Computed values

Ti₁₀Mn₈FeRu [I4/mmm]; PBEsol; enthalpy of formation: -0.35 eV/atom
WMoP2As2 [Cm], +2.25% biaxial strain in the (010) plane, other dimensions held; r²SCAN; density of states N(E) averaged over approximately EF ± 0.2 eV: 0.161 states/eV per atom; strain energy: 19.82 meV atom⁻¹; mean biaxial stress (tension positive): 8.543 GPa
In₄AlP₃Sb₂ [Imm2], under an applied pressure of 8 GPa; r²SCAN; calculated lowest direct band-gap energy E_dir: 0.771 eV
Ta₂Co₆B [Fm-3m], nonmagnetic calculation; LDA; density of states N(E) averaged over approximately EF ± 0.2 eV: 0.759 states/eV per atom
AgLi₂IrH₆ [P-3m1]; PBEsol; calculated lowest direct band-gap energy E_dir: 2.341 eV
C₂N₂S₂Se [Pnma], under an applied pressure of 0.5 GPa; rVV10; calculated band gap Eg: 1.78 eV
Tm₃PbC [Pm-3m]; PBEsol; length of lattice vector a: 4.822 Å; mass density: 10.75 g/cc; mean nearest-neighbor separation: 2.611 Å
H5NCl2 [Imm2], +3.6% shear strain between [010] and [001]; LDA; strain energy: 0.122 meV atom⁻¹; shearing stress: 0.090 GPa
Sc2In2C [R-3m]; HSE06 (remark: doubtful: the k-mesh, or the interpolation on it, may be too coarse); density of states N(E) averaged over approximately EF ± 0.2 eV: 0.317 states/eV per atom
bcc Rh; PBEsol (remark: doubtful); density of states N(E) averaged over approximately EF ± 0.2 eV: 2.007 states/eV per atom; highest spin moment of any atom: 0.395 μB
CdTiO₃ [Pnma], -0.8% [001] uniaxial strain; HSE06; calculated band gap Eg: 3.71 eV; vs experiment: unstrained CdTiO3 (Pnma): band gap = 2.8 eV (powder, diffuse reflectance)
NaCl-type InP; r²SCAN; length of lattice vector a: 5.495 Å; mass density: 5.837 g/cc; mean nearest-neighbor separation: 2.747 Å; shortest center-to-vertex distance in the In coordination polyhedron: 2.747 Å; largest In–ligand distance in the first coordination shell: 2.747 Å; vs experiment: InP (zincblende, F-43m): density = 4810 kg/m³ (298 K)